DFT results

orthorhombic InGa₃As₃Bi [No. 38] / MACE-MPA-0 (machine-learned potential) / lowest Γ-point phonon frequency excluding acoustic modes (imaginary reported as negative) 40.17 cm-1
Hg2Cd2SeSTe2 [Pmm2] / Stillinger-Weber (force field) (remark: without LO-TO splitting) / highest-frequency Γ mode without LO–TO splitting 341 cm-1
chalcopyrite magnesium silicon nitride, -1.6% uniaxial strain along [001] / GGA-PBEsol / theoretical VBM–CBM gap 3.42 eV [lab value: unstrained MgSiN2 (wurtzite-type superstructure, orthorhombic, Pna21): band gap = 5.6 eV (powder, X-ray absorption and emission spectroscopy)]
orthorhombic Ga₃PAs₂ [No. 36] / r²SCAN / atomic volume 21.9 Å³/atom
monoclinic Mg₂VFe₃O₈ [No. 12] / PBE+U / highest spin magnetic moment among all atomic sites 4.300 Bohr magnetons
monoclinic ordered Si₀.₅Ge₀.₅ [No. 13] / GGA-PBE / smallest first-neighbour distance of silicon 2.476 angstrom / maximum first-shell bond length around silicon 2.773 angstrom
monoclinic Na₄AuCuP₂ [No. 12] / SevenNet-0 (machine-learned potential) / atomic volume 20.9 Å³/atom
trigonal CdGeN₂ (cadmium germanium nitride) [No. 156] / PET-OMat-S (machine-learned potential) / C44 39.79 GPa
half-Heusler titanium nickel tin [No. 216] / GGA-PBE / atomic volume 17.5 Å³/atom [lab value: volume = 17.47 Å³/atom (diffraction)]
tetragonal Ba₂FeTaO₆ (barium iron tantalate) [No. 123] / GGA-PBE (remark: not the ground state) / average DOS within approximately ±0.2 eV of the Fermi level 0.229 states/eV per atom / near-EF spin polarization -59.05 % / highest spin magnetic moment among all atomic sites 3.561 Bohr magnetons
Li4NaF5 [I4/mmm] / GGA-PBE (remark: doubtful: it includes the strain energy of another functional's geometry) / formation energy from the elements -2.86 eV/atom
tetragonal Cd₂ZnSSe₂ [No. 119] / r²SCAN / electron effective mass 0.12 m_e